## zinc-blende BP, (110) face, 4.8-Å-thick slab
r²SCAN results
work function: 6.05 eV

## MnRh in Pm-3m, (110) surface, 12.7 Å film
r2SCAN+rVV10 results
work function: 4.52 eV

## pyrite PdSe2, (010) face, 12.5-Å-thick slab
GGA-PBEsol results
work function: 4.91 eV
experimental value: PdSe2 (puckered pentagonal layered, Pbca): work function 4.88 eV (film, 20 layers, Kelvin probe force microscopy)

## cubic NiCu2 in Fm-3m, (110) face, 11.4-Å-thick slab
r²SCAN results
work function: 4.77 eV

## tetragonal Co2ZrSi2 in I4/mmm, (100) face, 3.7-Å-thick slab
DFT-LDA results
work function: 4.88 eV

## hexagonal CoAg2Sn2 in P-6m2, (11-20) face, 4.4-Å-thick slab
GGA-PBEsol results
work function: 4.40 eV

## ε-TiH2 in I4/mmm, (101) surface, 10.1 Å film
GGA-PBEsol results
work function: 4.24 eV

## B2 SiRu, (110) face, 10.3-Å-thick slab
RPBE results
work function: 4.77 eV

## orthorhombic TiSi in Cmmm, (100) face, 10.9-Å-thick slab
DFT-LDA results
work function: 4.07 eV

## MnNiTe2 in R3m, sheet, 2 layers
rev-vdW-DF2 results
remark: doubtful
work function: 4.51 eV

## LaAl3, (0001)-oriented slab, ca. 9 Å thick, outermost aluminum exchanged for gold
DFT-LDA results
work function: 3.85 eV

## cubic SnS2 in Pa-3, (110) face, 9.0-Å-thick slab
revTPSS results
work function: 5.39 eV
experimental value: SnS2 (P-3m1): work function 4.81 eV (single crystal, 300 K, XPS secondary electron cutoff)

## Y2AlSi2 in Immm, (100) surface, 8.1 Å film
GGA-PBE results
work function: 3.63 eV

## rhombohedral TaNbC2 in R-3m, (11-20) face, 4.8-Å-thick slab
GGA-PBE results
work function: 4.08 eV

## ZrV2N3 in P-3m1, (10-10) surface, 5.2 Å film
vdW-DF2 results
work function: 4.41 eV

## orthorhombic PdNiGe2 in Pmn21, (100) face, 7.0-Å-thick slab
GGA-PBEsol results
work function: 4.60 eV